Formula, Symmetry, System, Functional, Remark, Result, experiment
YRuPO, P4/nmm, -, PBEsol, -, mean atomic volume 15.2 Å^3/atom, -
Mn2CuAu3, Cmmm, shear strain of +3.6% between the [001] and [100] directions, PBEsol, -, density of states N(E) averaged over approximately E_F ± 0.4 eV 0.606 states/eV per atom; maximum spin magnetic moment on a single atom 3.786 μB; strain energy per atom 4.835 meV/atom; shear stress τ 2.875 GPa, -
SrNiPb2, Cmcm, -, r²SCAN, -, cell parameter a 4.789 angstrom; b-axis lattice constant 18.71 angstrom; unit cell dimension c 4.765 angstrom; density 8.722 g/cm3; average nearest-neighbor distance ⟨d_NN⟩ 2.822 angstrom; shortest Sr–neighbor distance in the first coordination shell 3.545 angstrom, -
C22H24S4, P-1, -, rVV10, doubtful: the cell isn't fully relaxed, mean atomic volume 9.8 Å^3/atom, "volume 10.50 Å³/atom (293 K, diffraction)"
Y3ScO6, R-3, at 8 GPa, HSE06, -, cell parameter a 9.293 angstrom; unit cell dimension c 10.75 angstrom; density 5.053 g/cm3; average nearest-neighbor distance ⟨d_NN⟩ 2.117 angstrom; shortest Sc–neighbor distance in the first coordination shell 2.072 angstrom; distance from Sc to its farthest first-shell neighbor 2.108 angstrom, -
BaCaRu2O6, P3m1, -, r²SCAN, -, density 5.595 g/cm3; average nearest-neighbor distance ⟨d_NN⟩ 2.090 angstrom; cell parameter a 5.655 angstrom; unit cell dimension c 5.097 angstrom; Ca-site bond length averaged over the 3 nearest neighbours 2.330 angstrom, -
CaPb2Te3, Immm, -, TASK, -, directionally averaged hole effective mass (harmonic mean) 0.202 mₑ, -
GeSi3C3, R3m, P = 5 GPa, PBEsol, -, mean atomic volume 11.6 Å^3/atom, -
TiFe4Zn, F-43m, +1.6% biaxial strain in the (110) plane, PBEsol, doubtful, magnetic moment per atom 0.95 μB per atom, -
Ba2HgMoO6, I4/m, -, r²SCAN, doubtful: two programs disagree under PBEsol, calculated band gap E_g 1.93 eV, -
FeMn3Pt3, P1, -, TASK, -, density of states N(E) averaged over approximately E_F ± 0.4 eV 0.590 states/eV per atom; maximum spin magnetic moment on a single atom 4.085 μB, -
NaIn3As2S2, P-4m2, -, PET-MAD-S 1.6 (machine-learned potential), -, formation enthalpy -0.71 eV atom⁻¹, -